Simulation summary

Mg2Zn3O5 [R3m]
functional: PBE
ρ: 4.378 g/cm³
⟨dNN⟩: 1.996 Å
lattice parameter along the a axis: 3.269 Å
c: 39.93 Å
average Mg-site bond length (4 nearest neighbors): 1.993 Å

Y3Sc2InN6 [P3m1]
functional: PBE
average electron effective mass: 0.32 m0

ScGaN2 [P4/mmm]
functional: SCAN
volume per atom: 10.6 Å³/atom

Sr3GaNbO7 [I4mm]
functional: MACE-MPA-0 (machine-learned potential)
volume per atom: 14.3 Å³/atom

CsFeS2 [Immm], +0.5% axial strain in the [010] direction
functional: r2SCAN+rVV10
directionally averaged hole effective mass (harmonic mean): 1.357 m0
maximum atom-resolved spin moment: 3.267 μB

WPd2NiSi2 [P3m1]
functional: PET-OMat-S (machine-learned potential)
bulk modulus B0: 181 GPa

GaAl3N4 [Pm]
functional: PBE+D4
calculated band gap: 3.56 eV
expt.: GaAl3N4 (alloy, P63mc): band gap 5.2 eV (film, doped, 295 K, photoluminescence)

RbLuSbI [R3m], at 4 GPa
functional: PBEsol
lattice parameter along the a axis: 4.305 Å
c: 24.27 Å
ρ: 6.510 g/cm³
⟨dNN⟩: 3.061 Å
average Sb-site bond length (3 nearest neighbors): 2.854 Å

Cu2SnGeO6 [R3]
functional: PBEsol
min. optical phonon freq. at Γ (imag. as negative): 127.3 cm^-1

FeCoPtNi [Pmmm], -1.5% axial strain in the [010] direction
functional: RPBE
magnetization M: 1.40 Bohr magnetons per atom
expt.: unstrained Fe0.25Co0.25Ni0.25Pt0.25 (alloy, Fm-3m): saturation moment per atom 1.456 μB (50 K, isothermal magnetization curve)

Ta5Ni4P4 [I4/m]
functional: PBE
magnetization M: 0.00 Bohr magnetons per atom

CuInO2 [P3m1], +3% uniaxial strain along [0001]
functional: AM05
volume per atom: 13.9 Å³/atom
expt.: unstrained CuInO2 (R-3m): volume 13.60 Å³/atom (diffraction)

CaAl2HfO6 [R32]
functional: LDA
formation energy per atom: -3.54 eV per atom

Al4P3As [R3m]
functional: PET-OMAD-S (machine-learned potential)
formation energy per atom: -0.53 eV per atom

YFeO3 (YFO) [R3c]
functional: PBE
formation energy per atom: -2.41 eV per atom

10H-zinc monosulfide, +1.5% axial strain in the [0001] direction
functional: PET-MAD-S 1.6 (machine-learned potential)
volume per atom: 19.7 Å³/atom
expt.: unstrained ZnS (10-layer polytype, P63mc): volume 19.76 Å³/atom (diffraction)

HfSiGeO6 [P2]
functional: MACE-MPA-0 (machine-learned potential)
min. optical phonon freq. at Γ (imag. as negative): -73.76 cm^-1

HfPtSi [Pnma], (001) biaxial strain, ε = +3.6%
functional: PW91
calculated band gap: 0.00 eV

2H-carborundum [P6_3mc], initial structure: wurtzite
functional: PBEsol
formation energy per atom: -0.27 eV per atom
expt.: SiC (phase not stated): formation enthalpy -65.3 kJ/mol (298 K)

Ti2Si2N4SO [Cm], (001) biaxial strain, ε = -1%
functional: PBE
strain energy: 2.739 meV per atom
mean in-plane normal stress in the tension-positive convention: -3.083 GPa

ScAs (scandium monoarsenide) [Fm-3m], in the unit cell of ScSb
functional: PBEsol
⟨dNN⟩: 2.902 Å
average As-site bond length (6 nearest neighbors): 2.902 Å

Al3PAs2 [Cc]
functional: WC
remark: doubtful
average electron effective mass: 0.31 m0

TbCuIn [P-62m], -2.25% biaxial strain in (0001), no Poisson relaxation
functional: PBEsol
⟨dNN⟩: 2.770 Å
minimum distance from In to its nearest neighbors: 2.673 Å
d_max from In to its first coordination shell: 3.256 Å

InAl3As4 [Amm2], (010) biaxial strain, ε = -1%
functional: PBEsol
lattice parameter along the a axis: 4.049 Å
unit cell dimension b: 8.234 Å
c: 11.43 Å
ρ: 4.317 g/cm³
⟨dNN⟩: 2.467 Å
minimum distance from Al to its nearest neighbors: 2.436 Å